r2SCAN+rVV10 run on clathrate-I Ba₄Cu₃Ge₂₀ finished: length of lattice vector a = 10.637 Å [experimental value: a = 10.676 Å (diffraction)]
LC-ωPBE run on LiCu₃TiS₄ (P4̄3m), on the r2SCAN structure finished: theoretical band gap E_g = 7.31 eV [experimental value: band gap = 2.23 eV (powder, diffuse reflectance)]
HSE06+D3 run on siderite (FeCO₃) (R3̄c) (remark: D3 may have made this false) finished: average volume per atom = 9.6 Å3/atom [experimental value: volume = 9.75 Å³/atom (diffraction)]
r2SCAN0 run on rock salt NaF (Fm3̄m) finished: average volume per atom = 11.9 Å3/atom [experimental value: volume = 12.44 Å³/atom (303 K, diffraction)]